First-principles data

W₄NbMo₅ (P4/mmm) was studied in DFT (r2SCAN) (remark: doubtful), where its N(E) within ~0.2 eV of EF equals 0.566 states/eV per atom.
Within MACE-MPA-0 (machine-learned potential), Sc6Zn6SnPb2 (C2/m) (at 3 GPa) is found to have a mean atomic volume of 19.2 Å³ per atom.
ordered NaMgAs₀.₅P₀.₅ (P4̄m2) (with the lattice vectors of Na₂Cd₂AsP) was studied in hybrid DFT (HSE06), where its calculated min. direct gap equals 1.859 eV and its harmonic mean of the directional hole effective masses equals 0.330 m_0.
CoC₄N₂H₄I₂ (Cmmm) was studied in hybrid DFT (HSE06), where its highest spin magnetic moment among all atomic sites equals 0.897 μ_B.
Pb₄PBiS (I4mm) (under an applied pressure of 1 GPa) was studied in DFT (LDA), where its calculated bandgap equals 0.00 eV.
Within DFT (r2SCAN), wurtzite indium(III) antimonide (uniaxially strained by +2.4% along [0001]) is found to have a mean atomic volume of 35.8 Å³ per atom. In experiments on unstrained InSb (F-43m), the volume is 34.12 Å³/atom (diffraction).
Within DFT (LDA), Sn₂H₂Cl₄ (P2₁/c) (under an applied pressure of 1 GPa) is found to have a calculated bandgap of 3.20 eV.
Within DFT (r2SCAN), CoCu₅ (P2/m) (with the lattice vectors of AlCu₅) is found to have a polycrystalline longitudinal sound velocity of 4.721 km/s, an isotropic aggregate VS of 2.321 km/s and a θD^el of 339.6 K.
Within DFT-PBEsol, BaSiF6 (Fm-3m) is found to have a calculated bandgap of 7.11 eV.
ordered Cd₀.₂₅Zn₀.₇₅Se₀.₇₅Te₀.₂₅ (Imm2) was studied in hybrid DFT (HSE06), where its mean atomic volume equals 26.0 Å³ per atom.
Within DFT (r2SCAN), Hf2SnO (Fdd2) (at 2 GPa) is found to have a longest Sn–neighbour distance in the first coordination sphere of 3.310 Å and a volumetric strain of -1.436 %.
TaW₄TiN₆ (P6̄m2) was studied in MGGAC, where its calculated bandgap equals 0.00 eV.